BaNbAs2 (space group R-3m) by hybrid DFT (HSE06) -> average DOS within approximately ±0.2 eV of the Fermi level 0.562 states/eV per atom, average Fermi velocity 4.122 10⁵ m/s
BaAgGa3 (space group I4mm), +1.12% shear strain between [001] and [100] by DFT (r2SCAN) -> average DOS within approximately ±0.2 eV of the Fermi level 0.399 states/eV per atom, strain energy per atom 0.365 meV atom⁻¹, shear stress component 0.424 GPa
Mg2LaSmCu4 (space group P-6m2), under uniaxial strain of -0.5% in the [0001] direction by optB88-vdW+U -> average DOS within approximately ±0.2 eV of the Fermi level 1.347 states/eV per atom, spin polarization near the Fermi level 56.34 %, max. atomic spin moment ms 5.429 Bohr magnetons
FeAl (space group Pm-3m), -1% uniaxial strain along [110] by DFT (PBEsol) -> average DOS within approximately ±0.2 eV of the Fermi level 1.092 states/eV per atom, average Fermi velocity 3.178 10⁵ m/s, spin polarization near the Fermi level -72.15 %, max. atomic spin moment ms 0.712 Bohr magnetons, strain energy per atom 1.018 meV atom⁻¹, uniaxial stress σ (positive in tension) -2.890 GPa; vs measured: unstrained FeAl (Pm-3m): ordered moment 0 μB (for Fe)